Computed values

Compound; Space group; lab value; Functional; Result
aluminum arsenide AlAs; -; volume 22.67 Å³/atom (diffraction); PBEsol; volume per atom 22.8 Å³ per atom
Al₂GaP₂Sb; P3m1, No. 156; -; PET-OMat-S (machine-learned potential); "GH 36.88 GPa; Hill-averaged Young's modulus 93.04 GPa; C11 118.5 GPa; C12 38.91 GPa; C13 33.87 GPa; C33 135.2 GPa"
AlB2-type B₂Ti; -; -; PBEsol; "mean density of states in a window of roughly ±0.2 eV centred on EF 0.128 states/eV per atom; free-carrier plasma energy averaged over all directions 3.659 eV; basal-plane Drude plasma energy ħω_p 3.769 eV; ħω_p,c 3.428 eV; ρ0λ averaged over transport directions 22.27 10⁻¹⁶ Ω m²; resistivity–mean free path product in the basal plane 20.37 10⁻¹⁶ Ω m²"
HfTiC2; P4/mmm; -; optB88-vdW; mean density of states in a window of roughly ±0.4 eV centred on EF 0.155 states/eV per atom